Computed values

1. GeTiO4 in Cmmm: rigid-ion Morse (force field) V/N 9.9 A^3/atom
2. VWGe2Si2 in P4/mmm: optB86b-vdW V/N 14.1 A^3/atom
3. Rh2Ni3Al10 in P4/mmm, +1.5% biaxial strain in the (001) plane: PET-OMat-S (machine-learned potential) V/N 16.2 A^3/atom
4. Cd3HgTe4 in P-43m, +2% biaxial strain in the (001) plane: Stillinger-Weber (force field) V/N 34.5 A^3/atom
5. SiGe in R-3m, (0001) plane strained biaxially by +0.75%: GGA-PBEsol V/N 21.7 A^3/atom
6. GaAlN2 in P3m1: SevenNet-0 (machine-learned potential) V/N 11.2 A^3/atom
7. PdNiSi2 in P2_1/m, (001) plane strained biaxially by -0.75%: PET-OMat-S (machine-learned potential) V/N 13.5 A^3/atom
8. AlAs in Pa-3: GGA-PBEsol V/N 20.9 A^3/atom; vs experiment: AlAs (F-43m): volume = 22.67 Å³/atom (diffraction)
9. α-AgF2 in Pbca: rev-vdW-DF2 V/N 14.1 A^3/atom; vs experiment: volume = 13.59 Å³/atom (diffraction)
10. Cs2AgAsCl6 in P4/mmm: GGA-PBEsol V/N 27.5 A^3/atom
11. FeGa2Te4 in P-42m, -1% biaxial strain in the (001) plane: GGA-PBE V/N 30.8 A^3/atom
12. SnNCl in P3m1, -2% uniaxial strain along [1-100]: PBE+D3 V/N 18.7 A^3/atom